Simulation summary

WC run on TaVN2 (P-6, #174) (remark: doubtful: it includes the strain energy of another functional's geometry) finished: formation enthalpy = -1.2 eV per atom
AM05 run on Mn3Co2Ni7 (P2/m) (remark: doubtful: it includes the strain energy of another functional's geometry) finished: formation enthalpy = 0.0 eV per atom
PBEsol run on CsCl-type SiRu finished: electronic DOS in a window of about ±0.2 eV centered on the Fermi energy = 0.146 states/eV per atom
PET-MAD-S 1.6 (machine-learned potential) run on SrZrPt4 (F-43m, #216), biaxially strained by +1.5% in the (110) plane finished: V/N = 19 Å3/atom
PBE run on Sn4C3Ge (P-4m2, #115) (remark: doubtful: it includes the strain energy of another functional's geometry) finished: formation enthalpy = 0.7 eV per atom
PBEsol run on HfTiNb2N4 (P2/m) finished: V/N = 10 Å3/atom
PET-OMAD-S (machine-learned potential) run on Y2Sc2InN5 (I4/mmm, #139) finished: Voigt–Reuss–Hill shear modulus = 121.7 GPa, E_Hill = 296.5 GPa, single-crystal elastic constant C11 = 331.1 GPa, single-crystal elastic constant C12 = 77.69 GPa, single-crystal elastic constant C13 = 104.3 GPa, single-crystal elastic constant C33 = 343.3 GPa
r²SCAN+rVV10 run on MgGe2ZrO5 (P3m1, #156) finished: effective mass of electrons = 0.68 m₀
LDA run on In2GaAl3N6 (P3m1, #156) finished: effective mass of electrons = 0.17 m₀
LDA run on Sn2SbS2I3 (Cmcm, #63), biaxially strained by +2% in the (010) plane finished: theoretical band gap = 0.5 eV; vs observed: unstrained Sn2SbS2I3 (Cmcm): band gap = 1.5 eV (photoconductivity)
MACE-MPA-0 (machine-learned potential) run on Ti4IrAu3 (P4/mmm, #123) finished: single-crystal elastic constant C11 = 138.8 GPa, single-crystal elastic constant C12 = 169.2 GPa, single-crystal elastic constant C13 = 119.7 GPa, single-crystal elastic constant C33 = 159.4 GPa, single-crystal elastic constant C44 = 54.01 GPa
revPBE+D3(BJ) run on AgBiSeTe (R3m, #160), biaxially strained by +1.2% in the (11-20) plane (remark: doubtful: the k-points may have missed a band edge, or a crossing of bands) finished: effective mass of electrons = 0.41 m₀
LDA run on tetradymite-type Sb2SeTe2 finished: V/N = 30 Å3/atom; vs observed: volume = 30.32 Å³/atom (302 K, diffraction)
r²SCAN run on TeMoO6 (P4/mbm), at 5 GPa (remark: doubtful) finished: effective mass of electrons = 0.20 m₀
HSE06@PBE run on SnSi2O6 (C222, #21) finished: theoretical direct band gap = 5.151 eV
r²SCAN+rVV10 run on ordered Ge1.5Si0.5C (P3m1, #156) finished: V/N = 15 Å3/atom
PBEsol run on ordered Si1.5Ge0.5C (P3m1, #156) finished: a-axis lattice constant = 3.209 Å, c-axis length = 8.681 Å, D_calc = 3.881 g/cm^3, average nearest-neighbour interatomic distance = 1.970 Å
optB88-vdW run on SiSn (F-43m) finished: formation enthalpy = 0.2 eV per atom
LAK run on LiBiO3 (R3c, #161) finished: theoretical direct band gap = 1.298 eV; vs observed: LiBiO3 (Pccn): band gap = 1.63 eV
PBEsol run on Be2Zn2S3Se (P3m1, #156) finished: frequency of the lowest Γ-point optical mode (negative values denote imaginary frequencies) = 61.08 cm⁻¹, mean electronic dielectric constant ε_∞ = 5.897, zero-frequency electronic refractive index (directional average) = 2.428, signed birefringence (n_ε − n_ω) = 0.037
PET-OMAD-S (machine-learned potential) run on ordered W0.75Mo0.25O3 (R-3, #148), biaxially strained by +1% in the (11-20) plane finished: V/N = 14 Å3/atom
PBE run on InB4Sb5 (R3m, #160) finished: formation enthalpy = 0.4 eV per atom
PW91 run on ordered Ga0.25Al0.75N (P-43m, #215) finished: theoretical band gap = 3.3 eV; vs observed: Ga0.25Al0.75N (alloy, wurtzite, P63mc): band gap = 5.25 eV (film, 300 K, deep-UV photoluminescence)
r²SCAN+D4 run on BaSi (Cmcm, #63) finished: electronic DOS in a window of about ±0.2 eV centered on the Fermi energy = 0.246 states/eV per atom
r²SCAN run on ordered NbAs0.375P0.625 (Cm, #8), biaxially strained by +1% in the (001) plane (remark: doubtful: the average over energy may be far from the value at the Fermi level itself, and can even change the other way) finished: electronic DOS in a window of about ±0.4 eV centered on the Fermi energy = 0.250 states/eV per atom
LDA run on ZrSSe, two-dimensional crystal finished: average nearest-neighbour interatomic distance = 2.566 Å, vertical distance between the top and bottom atoms = 3.005 Å, a-axis lattice constant = 3.649 Å, average Zr-site bond length (6 nearest neighbors) = 2.590 Å
PBEsol run on Sn2ZrTiO6 (P4mm), at 4 GPa finished: theoretical band gap = 1.4 eV
LAK run on InTaCl8 (P2, #3) (remark: doubtful: it includes the strain energy of another functional's geometry) finished: formation enthalpy = -1.6 eV per atom
LAK run on TiMoS2Se2 (P3m1, #156) (remark: doubtful) finished: electronic DOS in a window of about ±0.2 eV centered on the Fermi energy = 0.130 states/eV per atom
PBEsol run on Ba2FeWO6 (Fm-3m, #225) finished: V/N = 13 Å3/atom; vs observed: volume = 13.46 Å³/atom (diffraction)
PBEsol run on β-Ga2O3 (C2/m, #12), uniaxially strained by +3% along [010], zero transverse strain finished: average nearest-neighbour interatomic distance = 1.878 Å, shortest O–neighbor distance in the first coordination shell = 1.846 Å, d_max from O to its first coordination shell = 2.126 Å
r²SCAN run on Pb2HgSn2Te5 (P4mm, #99), biaxially strained by +2% in the (001) plane finished: c-axis length = 15.99 Å, D_calc = 7.517 g/cm^3, average nearest-neighbour interatomic distance = 3.105 Å, shortest Hg–neighbor distance in the first coordination shell = 2.914 Å, d_max from Hg to its first coordination shell = 3.224 Å, ε_⊥ (normal to the (001) plane) = -0.387 %